Formula & Space group & Theory & MLIP-relaxed volume (no DFT relaxation) [Å^3/atom] & ΔEf with both energy and relaxation from an ML potential instead of DFT [eV/atom] & MLIP energy above competing phases (MLIP-relaxed structure, no DFT relaxation) [meV per atom] & expt. \\
\hline
SrV2F12 & C2/c & a learned potential, on a structure that the potential relaxed and DFT didn't & 13.21 & -2.963 & 11 & - \\
BaIr₃Pt₃Tb₂ & P3̄m1, trigonal & a learned potential, on a structure that the potential relaxed and DFT didn't & 18.70 & -0.797 & 54 & - \\
Cd₅Mn₂O₈ & Immm, orthorhombic & a learned potential, on a structure that the potential relaxed and DFT didn't & 12.69 & -1.506 & 63 & - \\
GePSe3 & P21/c & a learned potential, on a structure that the potential relaxed and DFT didn't & 24.48 & -0.164 & 68 & - \\
LaBO3 & C2/c & a learned potential, on a structure that the potential relaxed and DFT didn't & 12.45 & -3.436 & 22 & LaBO3 (Pnma): volume 12.39 Å³/atom (296 K, diffraction) \\
WTeO6 & R-3 & a learned potential, on a structure that the potential relaxed and DFT didn't & 11.77 & -1.563 & 41 & - \\
Mg₂₂Y₇ & R3m, rhombohedral & a learned potential, on a structure that the potential relaxed and DFT didn't & 25.09 & -0.032 & 54 & - \\
C₃PtRe₆ & P6̄m2, hexagonal & a learned potential, on a structure that the potential relaxed and DFT didn't & 11.83 & 0.007 & 120 & - \\